Q: What does HSE06 hybrid DFT give for CaMgPH in R-3m (+1% biaxial strain in the (0001) plane)?
A: The lattice constant a is 4.238 Å, the lattice constant c is 28.99 Å, the density is 2.129 g/cm³, the mean distance to the nearest neighbour is 2.273 Å, the shortest distance from P to its first shell of neighbours is 2.535 Å and the longest distance from P to its first shell of neighbours is 2.535 Å.

Task: estimate the PET-OMat-S (machine-learned potential) result for ordered In$_{0.5}$Al$_{0.5}$P$_{0.75}$Sb$_{0.25}$ in #160.
Answer: formation energy -0.3 eV/atom

Q: What does r2SCAN meta-GGA give for CrCoGe in #189 (remark: doubtful: it relaxed to a cell whose proportions differ from the given one's by over 8%)?
A: The formation energy is -0.1 eV/atom.

Q: What does N12 give for PtCuNi in P3m1?
A: The density of states within about 0.2 eV of the Fermi level is 1.155 states/eV per atom, the spin polarisation near the Fermi level is -34.40 % and the largest spin moment on one atom is 0.560 μB.

Task: estimate the DFT (PBEsol) result for Ag$_{2}$MgGeS$_{4}$ in #121.
Answer: volume 19 Å³/atom

Task: estimate the AM05 result for NiFeCo$_{6}$ in #65.
Answer: magnetic moment 1.6 μB/atom

Q: What does r2SCAN+rVV10 give for α-arsenic ([11$\bar{2}$0] axis strained uniaxially by +4.5%)?
A: The volume is 22 Å³/atom.
In the lab, unstrained As (R-3m) shows a volume of 21.53 Å³/atom (diffraction).

Task: estimate the SCAN+rVV10 result for NiZnC$_{4}$N$_{4}$ in #132 (under an applied pressure of 3 GPa).
Answer: electron effective mass 1.59 m_e